Computed values

crystal, symmetry, case, theory, remark, average volume per atom [Å3/atom], lab value
SnGe13, Cm, -1% biaxial strain in the (010) plane, DFT (PBE), -, 24.4, -
cubic GeSe, -, external pressure of 1 GPa, TPSS, -, 21.5, GeSe (Pnma) at ambient pressure: volume = 22.57 Å³/atom (diffraction)
PtS, P42/mmc, -, GFN1-xTB (tight binding), doubtful: it relaxed to a cell whose proportions differ from the given one's by over 8%, 18.6, volume = 18.36 Å³/atom (diffraction)
Li7NbO6, R3, +1% biaxial strain in the (0001) plane, DFT (PBEsol), -, 9.3, -
PbGeO₃, Pm-3m, under uniaxial strain of +2% in the [001] direction, SCAN, -, 11.4, "unstrained PbGeO3 (R-3): volume = 17.08 Å³/atom (293 K, diffraction)"
Si8C5Ge3, Pm, at 10 GPa, r2SCAN meta-GGA, -, 12.6, -
Pb₅C₃Ge₂, R3m, -, PET-OMat-S (machine-learned potential), -, 24.1, -
copper iron vanadium oxide (CuFeV₄O₁₂), P-1, -, CHGNet 0.3.0 (machine-learned potential), -, 13.4, -
ruthenium boride (Ru₂B₃), P6₃/mmc, -0.5% biaxial strain parallel to (0001), r2SCAN meta-GGA, -, 9.3, unstrained Ru2B3 (P63/mmc): volume = 9.36 Å³/atom (diffraction)
lanthanum silver copper arsenide (La₂AgCuAs₄), P-4m2, -, DFT (PBEsol), -, 21.4, -
B1 CdS, -, -, DFT-LDA, -, 19.1, CdS (F-43m): volume = 24.81 Å³/atom (diffraction)
cobalt palladium bismuth arsenide (CoPdBiAs), Pmm2, -, SevenNet-l3i5 (machine-learned potential), -, 18.4, -
platinum palladium nickel silicide (PtPdNi₂Si₄), Pm, -1% biaxial strain parallel to (010), DFT-LDA, -, 13.0, -
Mg₂SbTe₂, P6₃/mmc, -, DFT-LDA, -, 27.4, -
Sn4GeS3Te2, R3m, -, PET-OMAD-S (machine-learned potential), -, 25.3, -
lead germanide (Pb₃Ge₅), C222, -, DFT (PBEsol), -, 23.4, -
Ba2TaRuO6, P4/mmm, -1% uniaxial strain along [100], DFT (PBEsol), -, 13.1, -
cubic CaF₂, -, under uniaxial strain of +0.75% in the [110] direction, PET-OMAD-S (machine-learned potential), -, 13.3, "unstrained CaF2 (Fm-3m): volume = 13.50 Å³/atom (100 K, diffraction)"
Al3PAsSb, P3m1, at 2 GPa, DFT (PBE), -, 24.0, -
In3GaP4, Amm2, at 6 GPa, DFT (PBE), -, 23.1, -
TiNbRu2, Pmma, -, PET-OMAD-S (machine-learned potential), -, 14.8, -
WReS₃Te, P3m1, -, PBE+D3(BJ), -, 19.1, -
L10 AuAg, P4/mmm, -, EAM (force field), -, 16.8, -
monoclinic WO₃, P2₁/c, +2.4% biaxial strain parallel to (100), MACE-MPA-0 (machine-learned potential), -, 14.9, unstrained WO3 (P21/c): volume = 13.24 Å³/atom (diffraction)